Simulation summary

zinc(II) sulfide (space group P3m1) was studied in DFT-PBEsol, where its volume equals 19.2 Å³ per atom. Experiment gives ZnS (16-layer polytype, P63mc) a volume of 19.78 Å³/atom (diffraction).